First-principles data

At the DFT (PBEsol) level, the (10-10) surface of Li2HfF6 (space group P-31m) (17.2 Å film) shows an electron affinity of 1.21 eV.
According to RPBE, a sheet of Hf2ZrS6 has an ionisation energy of 6.28 eV.
At the PET-OMat-S+D3(BJ) (machine-learned potential) level, trigonal Ga9InAl2N12 (space group P31m, No. 157) shows a V/N of 11.6 Å³ per atom.
As measured, GeSe (Pnma) has an electron affinity of 4.27 eV (ionisation energy less the band gap). At the PBE0@PBE level, a sheet of alpha-GeSe (space group Pnma) (3 layers) shows an electron affinity of 3.10 eV.
In experiments on bulk Co2Ge (hexagonal, P63/mmc), the band gap is 0 eV (metallic, no gap). At the DFT (PBEsol) level, orthorhombic dicobalt germanide (010) (space group Pnma, No. 62) (t_film = 3.8 Å) shows a calculated bandgap energy of 0.00 eV.
According to SevenNet-l3i5 (machine-learned potential), orthorhombic PtHfGe2 (space group Pmn2_1, No. 31) has a ΔEf of -0.57 eV per atom.
According to LAK, rock-salt lithium chloride (001) (t_film = 15.4 Å) has an ionisation energy of 7.54 eV.
At the DFT (r2SCAN) level, rhombohedral InGdN2 (space group R-3m, No. 166) shows a calculated bandgap energy of 1.52 eV.
Measurements on CrTe (P63/mmc) find a volume of 21.31 Å³/atom (diffraction). At the DFT (PBEsol) level, NiAs-type chromium monotelluride shows a V/N of 20.9 Å³ per atom.
According to DFT (r2SCAN), neutral antisite magnesium on the gold sublattice in CsCl-type AuMg (simulation box of 32 atoms) has an average nearest-neighbor outward relaxation at the defect site of 0.110 Å and a maximum displacement of a host atom from its unrelaxed position of 0.155 Å.
At the DFT (PBE) level, orthorhombic SZO (001) (space group Pnma, No. 62) (t_film = 5.8 Å) shows an electron affinity of 1.37 eV.
According to DFT (PBE), substitutional phosphorus on the tellurium site in rock-salt lead telluride (space group Fm-3m, No. 225) (substituted fraction x = 1/16) has an a of 6.535 Å, a ⟨d⟩ from the doped site to its 6 NNs of 3.029 Å and a relative variation of the volume per atom of -1.525 %.
At the DFT (r2SCAN) level, Ti2NbN3 (space group I4/mmm) shows a mean density of states in a window of roughly ±0.4 eV centred on EF of 0.429 states/eV per atom.
At the DFT (PBEsol) level, rhombohedral ZnCdNCl (space group R3m, No. 160) shows a ΔEf of -0.18 eV per atom.
According to DFT (PBEsol), orthorhombic ordered Ti0.5Zr0.5GeSi (space group F222, No. 22) has a V/N of 15.9 Å³ per atom.
According to PET-OMAD-S+D3(BJ) (machine-learned potential), monoclinic SiGe2S6 (space group C2, No. 5) has a VRH shear modulus G of 23.06 GPa, an E_VRH of 57.05 GPa, a highest Γ-point phonon frequency of the simulation cell of 526.9 cm⁻¹, an energy of mixing ΔE_mix (reference states: SiS2 and GeS2, both in space group P3221) of -1.022 meV atom⁻¹, a polycrystalline Poisson's ratio ν (Hill average) of 0.237 and a polycrystalline longitudinal elastic wave velocity vl of 4.538 km/s.
According to DFT (r2SCAN), orthorhombic InSc3YN5 (010) (space group Imm2, No. 44) (t_film = 6.9 Å) (remark: doubtful: it includes the strain energy of another functional's geometry) has a surface energy γ of 1.15 J m⁻².
At the DFT (PBE) level, In substituting for Si in GeSi2O6 (space group C2) (1 in 8) shows a substitutional energy of 6.98 eV.
Experiment gives CaCl2 (Pnnm) a volume of 28.09 Å³/atom (diffraction). At the rev-vdW-DF2 level, rhombohedral calcium chloride (space group R-3m, No. 166) shows a V/N of 27.4 Å³ per atom.
According to PET-OMat-S (machine-learned potential), P substituting for Si (site 3 of 4) in SnSi7 (space group P-4m2) (1 in 28) has a substitutional energy of 0.22 eV.
According to DFT (PBEsol), trigonal TiTl2F6 (11-20) (space group P-3m1, No. 164) (t_film = 11.8 Å) has a ⟨dNN⟩ of 2.072 Å, a film thickness (nucleus to nucleus) of 11.24 Å and a shortest interatomic contact of 1.818 Å.
According to DFT (PBE), a sheet of NbBiCl (space group P3m1) (1 layer) (remark: doubtful) has an electron work function of 3.75 eV.
At the DFT (PBE) level, orthorhombic ordered Sn0.5Ge0.5 (space group Imm2, No. 44) shows an a of 4.385 Å, a lattice constant b of 14.35 Å, a length of lattice vector c of 7.593 Å, a density ρ of 5.319 g cm⁻³, a ⟨dNN⟩ of 2.604 Å and a shortest distance between non-H atoms of 2.524 Å.
According to DFT (PBE), triclinic ordered InP0.125Sb0.875 (space group P1, No. 1) has a calculated energy of the lowest unoccupied state relative to the highest occupied state of 0.000 eV.
At the DFT (r2SCAN) level, tetragonal Sn3CuO4 (space group P4mm, No. 99) shows a mean density of states in a window of roughly ±0.4 eV centred on EF of 0.192 states/eV per atom.
According to DFT (PBE), Ge3SeS5 (space group C2) has a ΔEf of -0.32 eV per atom.
According to PBE+D3(BJ), NbWMo2Se8 (space group P3m1) has a ΔEf of -0.68 eV per atom.
According to LAK, a neutral titanium interstitial in rhombohedral ordered Hf1.5Ti1.5N2 (space group R32, No. 155) (simulation box of 40 atoms) has a mean density of states in a window of roughly ±0.4 eV centred on EF of 0.388 states/eV per atom.
According to DFT (PBE), Zr2SnGeO8 (space group I-42m) has an elastic constant C33 of 262.8 GPa, an elastic constant C44 of 33.18 GPa, a highest Γ-point phonon frequency of the simulation cell of 698.0 cm⁻¹, a polycrystalline Poisson's ratio ν (Hill average) of 0.352, a polycrystalline longitudinal elastic wave velocity vl of 6.569 km/s and a transverse elastic wave velocity in the polycrystal of 3.135 km/s.
At the r²SCAN+rVV10 level, substitutional bromine on the tellurium site (3-fold site) in rhombohedral PbSb2Te4 (space group R-3m, No. 166) (substituted fraction x = 1/16) shows an a of 4.397 Å, a length of lattice vector c of 41.90 Å, a ⟨d⟩ from the doped site to its 3 NNs of 3.062 Å and a relative variation of the volume per atom of 0.204 %.
At the HSE06@PBE level, a (010)-oriented film of SnBaS2 (thickness ~12 Å, Sr replacing the outermost Ba atoms) shows an electron affinity of 2.05 eV.
Experiment gives bulk Al2O3 (phase not stated) a band gap of 8.8 eV (approximate). At the DFT (PBEsol) level, rhombohedral aluminum oxide (11-20) (space group R-3, No. 148) (t_film = 9.6 Å) shows a calculated bandgap energy of 3.64 eV.